compound, space group, method, largest driving force to decompose in water at pH 13 from −0.7 to 0.7 V [eV per atom]
orthorhombic PtIrSbTe2, Pna2_1, "a Pourbaix diagram (r²SCAN+rVV10, with tabulated energies of ions and oxides)", 0.69